formula  symmetry  case  theory  remark  result  experiment
Hg3ZnSe2Te2  R3m  (11-20) slab, 6.6 Å film  AM05  doubtful: it includes the strain energy of another functional's geometry  surface energy γ 0.18 J m-2  -
Pb5S2Se2Te  Cm  Sn replacing Pb (next to 3 S and 3 Se), 1 in 15  DFT (r2SCAN)  doubtful: the cells may differ in a second way, such as a distortion that only some of them made, so their differences needn't come from the stated change  a 7.594 Å; lattice constant b 4.356 Å; lattice parameter c 17.92 Å; mean dopant-site bond length (CN = 6) 3.033 Å; relative variation of the volume per atom 0.159 %  -
HfTi3C2  P-3m1  neutral C-site vacancy (next to 2 Hf and 4 Ti), 36-atom cell  r2SCAN+SOC  -  D(E) averaged from about 0.4 eV below to about 0.4 eV above EF 0.791 states/eV per atom  -
GaAl4NAs4  Cm  neutral Al vacancy (site 1 of 4), 50-atom cell  hybrid DFT (HSE06)  -  calculated widest DOS gap near the Fermi level EF 0.476 eV; calculated E_gap (HOMO-LUMO) 0.000 eV  -
Cu2ZnSnSe3Te  Cm  Mg replacing Zn, 1 in 4  DFT (r2SCAN)  -  D(E) averaged from about 0.4 eV below to about 0.4 eV above EF 0.126 states/eV per atom  -
Sr2ZnPAs  Cmc21  -  PET-OMat-S (machine-learned potential)  -  V/N 26.7 A^3/atom  -
SrY2Sn9  P4/mmm  Sc replacing Y, 1 in 4  DFT (r2SCAN)  -  substitution energy E_sub 0.74 eV  -
In2AlN2P  Pm  Se substituting for P (next to 4 In), 1 in 4  DFT (PBEsol)  -  substitution energy E_sub -0.11 eV  -
YSc2N3  P4/nmm  -  DFT (LDA)  doubtful: it includes the strain energy of another functional's geometry  formation enthalpy -2.42 eV atom⁻¹  -
Zn4CdS4Se  I-4  -  BEEF-vdW  doubtful: it includes the strain energy of another functional's geometry  mixing enthalpy with respect to I-4 Cd5S4Se and I-4 Zn5S4Se 4.969 meV/atom  -
CdSe  Fm-3m  Nb substituting for Cd, 1 in 16  MACE-MPA-0 (machine-learned potential)  -  substitution energy E_sub -0.07 eV  -
Cu3AsS4  P-43m  In replacing Cu, 1 in 12  OFR2  doubtful: it includes the strain energy of another functional's geometry  substitution energy E_sub -0.18 eV  -
EuPtGe  P213  (001) surface, 12.9 Å film  hybrid DFT (HSE06)  doubtful: it includes the strain energy of another functional's geometry  surface energy γ 1.16 J m-2  -
SrPt3Si2  P6/mmm  -  DFT (r2SCAN)  -  formation enthalpy -0.89 eV atom⁻¹  -
MgZrSn  P4/nmm  (0 0 1) slab, 7.8 Å film  DFT (r2SCAN)  -  surface energy γ 1.25 J m-2  -
Cs2Li4AsSb  Pmm2  neutral Cs vacancy (16-fold site), 32-atom cell, from the pure elements  SOGGA  -  defect formation enthalpy ΔHf 1.68 eV  -
Pd4Au3Sn2  C2/m  -  PET-OMAD-S (machine-learned potential)  -  V/N 16.5 A^3/atom  -
Ti3Ru  Cmcm  -  OFR2  doubtful: it includes the strain energy of another functional's geometry  formation enthalpy -0.36 eV atom⁻¹  -
GeFCl  P1  neutral Cl vacancy (2-fold site), 36-atom cell, from the pure elements  r2SCAN+rVV10  doubtful: it includes the strain energy of another functional's geometry  defect formation enthalpy ΔHf 3.30 eV  -
V4ZnC2S  P-6m2  (11-20) slab, 6.0 Å film  hybrid DFT (HSE06)  -  workfunction 4.08 eV  -
elpasolite Rb2NaCuF6  -  Cd replacing Cu, 1 in 4  DD-r2SCANH  -  calculated widest DOS gap near the Fermi level EF 4.241 eV; calculated E_gap (HOMO-LUMO) 0.000 eV; net spin magnetization integrated over the cell 5 Bohr magnetons; maximum spin magnetic moment on a single atom 1.348 Bohr magnetons  -
monoclinic aluminium niobate  -  Sn replacing Nb, 16.7% Sn  DFT (PBEsol)  -  net spin magnetization integrated over the cell 1 Bohr magnetons; maximum spin magnetic moment on a single atom 0.474 Bohr magnetons  -
Ag5Cu  -  thin (010)-oriented layer, about 8 Å thick ({11-20} on the underlying hexagonal axes), with Zn for the outermost Ag  hybrid DFT (HSE06)  -  workfunction 4.08 eV  -
Ba3SrHf2Se8  Pm  -  GLLB-SC  -  calculated band-gap energy 3.96 eV  -
La5Ag4Sn  P4/mmm  -  DFT (r2SCAN)  -  D(E) averaged from about 0.2 eV below to about 0.2 eV above EF 0.896 states/eV per atom  -
HfMoO4  Cmmm  (100) surface, 6.7 Å film  HSE12  -  maximum spin magnetic moment on a single atom 1.167 Bohr magnetons  -
Au3AgIn3Sn  Pmm2  -  DFT (PBEsol)  -  D(E) averaged from about 0.4 eV below to about 0.4 eV above EF 0.308 states/eV per atom  -
Ca6YSe8  Fm-3m  neutral Se-site vacancy (6-fold site), 30-atom cell, from the pure elements  DFT (r2SCAN)  -  defect formation enthalpy ΔHf 1.75 eV  -
In2GaPAs2  Pm  Sn replacing As (site 4 of 4), 1 in 8  DFT (r2SCAN)  doubtful: the moment doesn't fit the electron count, so bands are partly filled on this k-mesh  net spin magnetization integrated over the cell 0.630 Bohr magnetons; maximum spin magnetic moment on a single atom 0.136 Bohr magnetons  -
La2Rh2Au  P4/mbm  (1 0 0) slab, 3.7 Å film  hybrid DFT (HSE06)  doubtful: it includes the strain energy of another functional's geometry  surface energy γ 1.01 J m-2  -
titanium trisulphide  P21/m  Pt replacing Ti, 1 in 8  GFN1-xTB (tight binding)  doubtful: it relaxed to a cell whose proportions differ from the given one's by over 8%  calculated widest DOS gap near the Fermi level EF 0.346 eV; calculated E_gap (HOMO-LUMO) 0.346 eV  undoped TiS3 (P21/m): band gap = 1.0 eV
disodium diselenide  P63/mmc  (11-20) slab, 9.3 Å film  DFT (PBEsol)  -  ionization potential 4.00 eV  -